First-principles data

When CrTe (P63/mmc) is measured, the volume is 21.31 Å³/atom (diffraction). With DFT (PBEsol), we obtain for NiAs-type CrTe (#194) a mean atomic volume of 20.9 Å³/atom. Calculations on IrAg2Co3 (#10) with PBEsol+SOC yield a computed band gap E_g of 0.00 eV. Calculations on NiAlSb (F-43m) with hybrid DFT (HSE06) yield a mean density of states in a window of roughly ±0.2 eV centred on E_F of 0.213 states/eV per atom and a mean magnitude of the group velocity on the Fermi surface of 7.930 10⁵ m/s. Calculations on ordered Mg0.4Cd0.6S (#119) with DFT (PBEsol) (remark: without LO-TO splitting) yield an ω_max(Γ) of 380 cm-1. With DFT (r2SCAN), we obtain for Nb4Au (#12) a mean atomic volume of 17.8 Å³/atom. As measured, BaZrO3 (Pm-3m) has a band gap of 4.74 eV (cubic perovskite, UV-visible transmittance). Calculations on cubic BaZrO3 with QSGW yield a computed band gap E_g of 5.62 eV. With hybrid DFT (HSE06), we obtain for MgY2SiO6 (R-3) a computed band gap E_g of 6.92 eV. Calculations on Zr3Ga (#221) with HISS yield a mean density of states in a window of roughly ±0.2 eV centred on E_F of 0.577 states/eV per atom and a mean magnitude of the group velocity on the Fermi surface of 4.267 10⁵ m/s. With DFT (PBEsol), we obtain for LaTi3 (#187) an incompressibility of 78 GPa. With DFT (r2SCAN), we obtain for CrIr3 (#221) (uniaxial ε_[111] = +3%, ε_⊥ = 0) a magnetic moment per atom of 0.34 μ_B/atom. With hybrid DFT (HSE06), we obtain for HgIn4P4Se (#160) a computed minimum direct band gap of 1.006 eV. With DFT (PBEsol), we obtain for ScCoPdIn (#216) a mean atomic volume of 15.8 Å³/atom. Calculations on MoIr2Si2 (#164) with DFT (PBEsol) (remark: without LO-TO splitting) yield an ω_max(Γ) of 362 cm-1. With DFT (r2SCAN), we obtain for In3AlSbAs3 (R3m) a ΔE_f of -0.38 eV atom⁻¹. With hybrid DFT (HSE06), we obtain for AlBAs2 (R3m) (at 20 GPa) a computed band gap E_g of 0.49 eV. Calculations on Cs2Te5 (#12) (keeping the Rb2Te5 lattice) with hybrid DFT (HSE06) yield a computed minimum direct band gap of 1.262 eV. With RPA@r²SCAN, we obtain for RbRhTe2 (#166) a ΔE_f of -0.70 eV atom⁻¹. Calculations on SrGe2S3 (#164) with DFT (LDA) yield a hole eff. mass (directional harmonic avg.) of 0.231 m_e, a modulus of rigidity (Hill average) of 43.52 GPa, an E_Hill of 108.1 GPa, a stiffness matrix element C11 of 120.9 GPa and a stiffness matrix element C12 of 31.80 GPa. With N12-SX, we obtain for TiTaWRu (#99) a mean density of states in a window of roughly ±0.2 eV centred on E_F of 0.331 states/eV per atom and a mean magnitude of the group velocity on the Fermi surface of 7.114 10⁵ m/s. Calculations on LiCu2N2 (#139) with DFT (r2SCAN) yield a mean atomic volume of 9.4 Å³/atom. With DFT (PBEsol), we obtain for ordered CsSnBr1.25Cl1.75 (#6) a hole eff. mass (directional harmonic avg.) of 2.039 m_e and a highest Γ-point phonon frequency of the simulation cell of 257.4 cm-1. With r²SCAN-L, we obtain for Ba2SrCaCu (P4/mmm) (on the lattice of Ba2SrCaAg) a mean density of states in a window of roughly ±0.2 eV centred on E_F of 1.080 states/eV per atom. Calculations on Cd5Ag (#123) with MACE-MPA-0 (machine-learned potential) (remark: without LO-TO splitting) yield an ω_max(Γ) of 117 cm-1. With rMS-RPBEl, we obtain for CaCdH2O2F2 (Pm) an enthalpy of mixing ΔH_mix from the Pmn21 end members CaHOF and CdHOF of -1.543 meV/atom.